{"formula": "hexagonal HfSe4Ta", "sg": "P-6m2, No. 187", "xc": "PBE+D3(BJ)", "theoretical density [g/cm3]": 8.437, "mean nearest-neighbour distance [Å]": 2.637, "lattice parameter a [Å]": 3.524, "c-axis lattice parameter [Å]": 12.36, "mean distance d_avg of the 6 nearest atoms from the Hf site [Å]": 2.658}
{"formula": "hexagonal O3SnZn2", "sg": "P63mc, No. 186", "xc": "HSE06@PBE", "theoretical direct band gap [eV]": 1.404}
{"formula": "cubic ordered Ga0.25Al0.75N", "sg": "P-43m, No. 215", "case": "at 4 GPa", "xc": "PBEsol", "remark": "without LO-TO splitting", "highest Γ-point phonon frequency [cm-1]": 719}
{"formula": "willemite-II N4Si3", "xc": "HSE06@PBE", "theoretical band gap [eV]": 5.54, "observed": "N4Si3 (amorphous): band gap = 5.0 eV (298 K)"}
{"formula": "trigonal GaN3ScY", "sg": "P3m1, No. 156", "xc": "r2SCAN+D3(BJ)", "V/N [Å³/atom]": 11.6}
{"formula": "tetragonal Cd2Ge2Sr", "sg": "I4/mmm, No. 139", "xc": "PBEsol", "V/N [Å³/atom]": 23.2, "observed": "volume = 24.18 Å³/atom (diffraction)"}
{"formula": "orthorhombic F14GeSiTl6", "sg": "Cmmm, No. 65", "xc": "PBEsol", "remark": "doubtful", "directional harmonic mean hole mass ⟨1/mh*⟩⁻¹ [m_e]": 1.167}
{"formula": "orthorhombic NbO10Ta2V", "sg": "Amm2, No. 38", "case": "at 5 GPa", "xc": "PBE", "lattice parameter a [Å]": 6.940, "b-axis lattice constant [Å]": 6.975, "c-axis lattice parameter [Å]": 9.116, "theoretical density [g/cm3]": 5.011, "mean nearest-neighbour distance [Å]": 1.815, "shortest Ta–neighbor distance in the first coordination shell [Å]": 1.851}
{"formula": "orthorhombic Cl2GeP2Si", "sg": "Pmm2, No. 25", "xc": "PBE+D3(BJ)", "V/N [Å³/atom]": 23.7}
{"formula": "NbSnSe4", "sg": "P-3m1", "xc": "PBE", "remark": "doubtful: it includes the strain energy of another functional's geometry", "formation enthalpy [eV atom⁻¹]": -0.50}
{"formula": "rhombohedral BiFe2O6Sc", "sg": "R3, No. 146", "xc": "PET-OMat-S (machine-learned potential)", "stiffness matrix element C44 [GPa]": 60.81, "Poisson's ratio (Hill)": 0.301, "aggregate compressional wave velocity VP [km s⁻¹]": 5.915, "polycrystalline transverse sound velocity [km s⁻¹]": 3.158, "Debye temperature from elastic wave velocities [K]": 457.5}
{"formula": "orthorhombic InSr2Te5Y", "sg": "Cmc21, No. 36", "xc": "PBE", "formation enthalpy [eV atom⁻¹]": -1.25}